DFT results

Calculations on K₂Zn₆O₇ (space group No. 136) with hybrid DFT (HSE06) yield a calculated lowest direct bandgap of 2.56 eV.
With r2SCAN0, we obtain for LiMgGaF₆ (space group No. 102) a calculated lowest direct bandgap of 10.34 eV, a calculated density of 3.86 g/cm^3 and an E_compound − E_competing phases of -18 meV atom⁻¹.
With hybrid DFT (HSE06), we obtain for Y₃InS₆ (space group No. 58) a calculated lowest direct bandgap of 1.86 eV and a bandgap calculated with spin–orbit coupling (SOC) of 1.86 eV.
Calculations on ordered MgTe₀.₇₅Se₀.₂₅ (space group No. 215) with hybrid DFT (HSE06) yield a calculated lowest direct bandgap of 3.00 eV.
Calculations on ilmenite-type CaSnO₃ with hybrid DFT (HSE06) yield a calculated lowest direct bandgap of 5.13 eV, a bandgap calculated with spin–orbit coupling (SOC) of 4.85 eV, a calculated density of 5.14 g/cm^3 and an E_compound − E_competing phases of -10 meV atom⁻¹. As measured, it has a band gap of 4.4 eV (powder, optical absorption). As measured, CaSnO3 (perovskite type, Pnma) has a density of 5.572 g/cm³ (X-ray cell volume).
Calculations on ScAl₂CON (space group No. 166) with hybrid DFT (HSE06) yield a calculated lowest direct bandgap of 1.86 eV.
Calculations on CdAlON (space group No. 26) with hybrid DFT (HSE06) yield a calculated lowest direct bandgap of 0.68 eV.
With hybrid DFT (HSE06), we obtain for Sr₂Ta₂O₇ (space group No. 63) a calculated lowest direct bandgap of 4.50 eV, a calculated density of 7.00 g/cm^3 and an E_compound − E_competing phases of -21 meV atom⁻¹. Experimentally, Sr2Ta2O7 (Cmcm) has a band gap of 4.6 eV.